How well do first-principles methods describe HoRh2 (Fd-3m)?

### Volume
| source | value | notes |
|---|---|---|
| experiment | 17.06 Å³/atom | diffraction |
| BLYP | 18.55 Å³/atom | calculated |
| r2SCAN+rVV10 | 17.1 Å³/atom | calculated |
| r2SCAN meta-GGA | 17.3 Å³/atom | calculated |
| optB88-vdW | 17.59 Å³/atom | calculated |
| r2SCANh | 17.14 Å³/atom | calculated |
| PET-OMat (a learned potential that was trained on PBE), at its own relaxed structure and not DFT's | 17.71 Å³/atom | calculated |
| revPBE | 18.02 Å³/atom | calculated |
| DFT (PBEsol) | 16.97 Å³/atom | calculated |
| PBE0 | 17.18 Å³/atom | calculated |
| HSE06 hybrid DFT | 17.16 Å³/atom | calculated |
| DFT-LDA | 16.52 Å³/atom | calculated |
| DFT (PBE) | 17.72 Å³/atom | calculated |
| BEEF-vdW | 17.95 Å³/atom | calculated |
| HSE06+D3 | 16.43 Å³/atom | calculated |

### Lattice constant a
| source | value | notes |
|---|---|---|
| experiment | 7.425 Å | diffraction |
| r2SCAN+D3 | 7.425 Å | calculated |
| r2SCAN meta-GGA | 7.461 Å | calculated |
| vdW-DF-cx | 7.423 Å | calculated |
| revTPSS | 7.427 Å | calculated |
| PBE0 | 7.442 Å | calculated |
| BLYP | 7.635 Å | calculated |
| DFT (PBE) | 7.52 Å | calculated |
| LAK | 7.586 Å | calculated |
| HSE06 hybrid DFT | 7.44 Å | calculated |
| DFT-LDA | 7.346 Å | calculated |
| rVV10 | 7.579 Å | calculated |
| optB86b-vdW | 7.457 Å | calculated |
| revPBE | 7.562 Å | calculated |
| DFT (PBEsol) | 7.412 Å | calculated |